First-principles data

* In₃AlP₃Bi in R3m: PET-OMAD-S (machine-learned potential) volume 26.7 A^3/atom
* TiNbW2N4 in Pmm2: MACE-MPA-0 (machine-learned potential) volume 10.0 A^3/atom
* Ag₃CuAl₄ in P4/mmm: r2SCAN meta-GGA volume 15.6 A^3/atom
* SiGe in R3̄m, (112̄0) biaxial strain, ε = +1%: Tersoff (force field) volume 21.6 A^3/atom
* BaSr3H4P4 in Imm2: MS-PBEl volume 24.2 A^3/atom
* LiLuTe2 in R-3m: r²SCAN-L volume 27.5 A^3/atom
* Nb2Ru in P-3m1, at 2 GPa: HISS volume 15.9 A^3/atom
* HfPbSe₃Te in P3m1, (0001) biaxial strain, ε = +1.6%: rVV10 volume 29.2 A^3/atom
* Ti3RuCd2 in P4/mmm: r²SCAN+D3(BJ) volume 16.9 A^3/atom
* Li₂GeSe₂Te in Imm2: GAM volume 27.8 A^3/atom
* SrIrZn2 in R3m, -3% biaxial strain in the (0001) plane: HSE06 hybrid DFT volume 21.6 A^3/atom
* MgCN₂ in I4̄2d: optB88-vdW volume 13.8 A^3/atom
* Sb₂O₃ in Fdd2: DFT-LDA volume 21.6 A^3/atom; vs lab value: Sb2O3 (Fd-3m): volume 17.10 Å³/atom (diffraction)
* Ba₄SrTe₅ in I4/mmm: HSE06 hybrid DFT volume 42.5 A^3/atom
* Ag₇Sn in Fm3̄m: rVV10 volume 18.9 A^3/atom
* YScSbAsO₈ in I4̄m2: AM05 volume 13.2 A^3/atom
* Sr₂ScNbO₆ in R3̄: SevenNet-0+D3(BJ) (machine-learned potential) volume 13.3 A^3/atom
* Fr₃HCl₂ in P3̄m1: HSE06 hybrid DFT volume 42.9 A^3/atom
* ZrSnC₂ in P3m1: SCAN+rVV10 volume 16.2 A^3/atom
* Ti2AlN in P63/mmc: optB86b-vdW volume 13.1 A^3/atom
* Hf₃TaCN₃ in Pm3̄m: OFR2 volume 11.4 A^3/atom
* P₂SSe₂ in C2/m: HSE06+D3(BJ) volume 20.1 A^3/atom
* GaAl₃N₂P₂ in Pm: DFT-LDA volume 14.6 A^3/atom
* TiPS in P4/nmm: SG4 volume 14.1 A^3/atom